Formula; Symmetry; System; Functional; Remark; Result; expt.
Ta2NbMo3; C2/m; -; PET-MAD-S 1.6 (machine-learned potential); -; atomic volume 16.8 Å³ per atom; -
ZrCl2Br2; P2/c; -; LDA; -; calculated Eg 2.94 eV; -
Ag3Pt; Pm-3m; -; HSE06; -; calculated Eg 0.00 eV; -
MoB (molybdenum monoboride); I4_1/amd; -; PBEsol; -; formation energy from the elements -0.57 eV atom⁻¹; formation enthalpy -104 kJ/mol (at 298 K)
delafossite silver aluminium oxide; R-3m; -; r²SCAN; -; CBM effective mass 0.51 m_e; -
LuScNAs; P2_1/m; 2/2 superlattice; r²SCAN; -; calculated Eg 0.00 eV; -
CoGe (cobalt monogermanide); Pnma; -; HSE06; doubtful: it includes the strain energy of another functional's geometry; formation energy from the elements 0.06 eV atom⁻¹; -
LaYIr2Zn; Pmmm; 1/1 superlattice; r²SCAN; -; "crystallographic density Dx 10.71 g cm⁻³; mean NN distance 2.755 Å; length of lattice vector a 4.212 Å; lattice parameter b 5.898 Å; unit-cell edge length c 8.456 Å; average bond length from La to its 15 closest atoms 3.327 Å"; -
La2FeRuAl6; P4/mmm; 2/2 superlattice; N12; -; near-Fermi-level density of states (DOS, window half-width ≈ 0.4 eV) 0.478 states/eV per atom; -
M-yttrium orthoniobate; -; -; HSE06; -; "length of lattice vector a 7.034 Å; lattice parameter b 10.96 Å; unit-cell edge length c 5.066 Å; crystallographic density Dx 5.576 g cm⁻³; mean NN distance 1.942 Å; conventional unit cell angle β 131.4 deg"; a = 7.645, b = 10.999, c = 5.317 Å (structure refinement by Weitzel & Schröcke, on the paper's own axes), density 5.52 g/cm³
HfTaO4; P2/m; -; r2SCAN+rVV10; -; near-Fermi-level density of states (DOS, window half-width ≈ 0.4 eV) 0.569 states/eV per atom; -
HfNbMn2; P4/mmm; -; PBEsol+SOC; -; magnetic moment per atom 0.12 μ_B/atom; -
FeCo2Ni2; P4/m; 1 + 1 superlattice; r²SCAN; -; magnetic moment per atom 1.54 μ_B/atom; -
tetragonal Mo2B; I4/mcm; -; optB88-vdW; doubtful: it includes the strain energy of another functional's geometry; formation energy from the elements -0.29 eV atom⁻¹; formation enthalpy -25.5 kcal/mol (298 K)
Ta2NiRh; Pmm2; 3 + 3 superlattice; LDA; -; near-Fermi-level density of states (DOS, window half-width ≈ 0.4 eV) 0.960 states/eV per atom; -
SnBiSe3; P2_1/m; -; rSCAN; doubtful: it includes the strain energy of another functional's geometry; formation energy from the elements -0.38 eV atom⁻¹; -